GGA-PBEsol run on CuInAu₂Sn₂ (R3m, no. 160) finished: density of states within about 0.2 eV of the Fermi energy = 0.321 states/eV per atom, elastic tensor component C11 = 106.3 GPa, elastic tensor component C12 = 75.28 GPa, elastic tensor component C13 = 70.15 GPa, elastic tensor component C33 = 109.8 GPa, elastic tensor component C44 = -15.66 GPa
DFT-LDA run on Ge₃C (P3m1, no. 156) finished: elastic tensor component C13 = 54.03 GPa, elastic tensor component C33 = 260.6 GPa, elastic tensor component C44 = 59.30 GPa, νH = 0.258, empirical Vickers hardness estimate = 9.010 GPa, polycrystalline P-wave velocity = 5.582 km/s
PBEsol+SOC run on Rb3ClBr2 (P-3m1) finished: elastic tensor component C13 = 11.79 GPa, elastic tensor component C33 = 20.51 GPa, elastic tensor component C44 = 11.60 GPa, νH = 0.285, polycrystalline P-wave velocity = 2.740 km/s, transverse elastic wave velocity in the polycrystal = 1.503 km/s
r2SCAN+D3(BJ)-ATM run on CsRbLi2I4 (Imm2) (remark: doubtful: it includes the strain energy of another functional's geometry) finished: E_mix (ref. CsLiI₂ and RbLiI₂, both Immm) = 2.711 meV atom⁻¹
HSE12 run on ZnCl₂ (I-42d, no. 122) finished: theoretical Eg = 6.10 eV
GGA-PBEsol run on KNa₂SbO₄ (I-42m, no. 121) finished: theoretical Eg = 2.59 eV
evGW0@r2SCAN run on Mg₂ZnCd₃Se₄Te₂ (P1, no. 1) finished: theoretical Eg = 2.50 eV
r²SCAN run on La6Cu2SiGeSe14 (P3), -2.4% uniaxial strain along [1-100] finished: c = 6.229 Å, crystallographic density Dx = 5.860 g cm⁻³, nearest-neighbor distance averaged over all atoms = 2.491 Å, shortest bond length from Ge to its first coordination sphere = 2.330 Å, longest Ge–neighbour distance in the first coordination sphere = 2.375 Å, mean transverse normal strain = 0.731 %
GGA-PBEsol run on LaYRuPd (F-43m) finished: E_form = -0.45 eV atom⁻¹
r²SCAN run on BaPdO₃ (P6₃mc, no. 186), +2.4% strain applied along the [11-20] axis finished: static εr = 15.3
HSE run on ScMoSnN (P-6m2, no. 187) finished: theoretical Eg = 0.00 eV
HSE run on ZnIn₂SnO₆ (R3, no. 146), -1.2% strain applied along the [0001] axis finished: theoretical Eg = 2.98 eV
GGA-PBEsol run on Al₃InP₃Sb (Pmm2, no. 25) (remark: doubtful) finished: direction-averaged hole mass mh (harmonic mean) = 0.360 m_e
HSE06+D3(BJ) run on 2H-WS₂, under uniaxial strain of -4.5% in the [1-100] direction, other dimensions fixed finished: theoretical Eg = 1.59 eV [experiment: WS2 (P63/mmc): band gap = 1.3 eV (single crystal, p-type)]
GGA-PBEsol run on Ta₂W₂Al (I4/mmm, no. 139), same cell size and shape as Ta₂W₂Cu (remark: without LO-TO splitting) finished: highest phonon wavenumber at q = 0 (without LO–TO splitting) = 337 cm^-1
DFT-LDA run on HfSnS₂Se₂ (P-3m1, no. 164), under biaxial strain of -0.5% in the (0001) plane finished: energy relative to the unstrained structure = 0.512 meV atom⁻¹, mean biaxial stress (tension positive) = -0.749 GPa
PET-MAD-S 1.6+D3(BJ) (machine-learned potential) run on Bi₂STeBr₂ (P3m1, no. 156) finished: E_form = -0.70 eV atom⁻¹
r²SCAN run on RbAgHfF6 (P312), on the lattice of KAgHfF6 (remark: without LO-TO splitting) finished: highest phonon wavenumber at q = 0 (without LO–TO splitting) = 590 cm^-1
DFT-LDA run on BaCu2In (R-3m), on the lattice of BaPt2In finished: theoretical Eg = 0.00 eV
SCAN0 run on Y₂Se₃ (C2/m, no. 12), under biaxial strain of +3% in the (001) plane finished: theoretical Eg = 3.02 eV
r²SCAN run on A15 V₃Si, under uniaxial strain of +1.6% in the [111] direction, other dimensions fixed finished: nearest-neighbor distance averaged over all atoms = 2.421 Å, shortest bond length from Si to its first coordination sphere = 2.629 Å, longest Si–neighbour distance in the first coordination sphere = 2.630 Å
BEEF-vdW run on Ga₂TeSe (R-3m, no. 166), strained +3% in shear between [11-20] and [1-100] finished: density of states within about 0.2 eV of the Fermi energy = 0.474 states/eV per atom, average Fermi velocity = 8.087 10⁵ m/s, energy relative to the unstrained structure = 1.537 meV atom⁻¹, shear stress component = 0.594 GPa
r²SCAN run on La₅YMo₂O₁₂ (P1, no. 1) (remark: not the ground state) finished: crystallographic density Dx = 6.089 g cm⁻³, nearest-neighbor distance averaged over all atoms = 2.211 Å, lattice parameter a = 6.817 Å, lattice constant b = 6.862 Å, c = 6.865 Å, average distance d_avg from Y to the 6 nearest atoms = 2.308 Å
HISS run on CaAg₂Ge₂ (I4/mmm, no. 139) finished: density of states within about 0.2 eV of the Fermi energy = 0.245 states/eV per atom
LDA (VWN) run on InGa₂ (Fd-3m, no. 227), same cell size and shape as MgGa₂ finished: density of states within about 0.2 eV of the Fermi energy = 0.391 states/eV per atom
SevenNet-l3i5 (machine-learned potential) run on rock-salt SrO (Fm-3m) (remark: doubtful: it includes the strain energy of another functional's geometry) finished: E_form = -2.72 eV atom⁻¹ [experiment: formation enthalpy = -592 kJ/mol (NaCl type, 298 K)]
vdW-DF3-opt2 run on HfTiW (Imma) (remark: doubtful: it includes the strain energy of another functional's geometry) finished: E_form = -0.02 eV atom⁻¹
r2SCAN+D4 run on Ca₂SF₂ (P-3m1, no. 164), strained +3% in shear between [0001] and [1-100] finished: min. optical phonon freq. at Γ (imag. as negative) = 154.5 cm^-1, mean high-frequency relative permittivity = 3.182, long-wavelength index of refraction (isotropic average) = 1.784
GGA-PBEsol run on Pd2Ni3In3 (P-62m) finished: volume per atom = 15.8 A^3/atom
WC run on Sn₅Si₃ (Amm2, no. 38) (remark: doubtful: it includes the strain energy of another functional's geometry) finished: E_form = 0.13 eV atom⁻¹
Stillinger-Weber (force field) run on HgTe (P4₂/mnm, no. 136) finished: volume per atom = 36.3 A^3/atom [experiment: HgTe (F-43m): volume = 33.70 Å³/atom (diffraction)]
r2SCAN+D3(BJ) run on HSF (P2₁2₁2₁, no. 19) (remark: doubtful: it relaxed to a cell whose proportions differ from the given one's by over 8%) finished: min. optical phonon freq. at Γ (imag. as negative) = 56.37 cm^-1